DFT results

r2SCAN+SOC run on rhombohedral CdMg4Se5 (space group R3m) (remark: doubtful: it includes the strain energy of another functional's geometry) finished: formation energy = -1.32 eV/atom
rev-vdW-DF2 run on monoclinic Se (space group C2/c) finished: volume = 28.8 Å³/atom; vs measured: Se (P21/c): volume 29.25 Å³/atom (150 K, diffraction)